DFT results

Crystal  Symmetry  Method  Atomic volume [Å³ per atom]  experimental value
LaInO3 (lanthanum indate)  Imma, orthorhombic  SevenNet-0+D3(BJ) (machine-learned potential)  14.3  LaInO3 (Pnma): volume 13.97 Å³/atom (295 K, diffraction)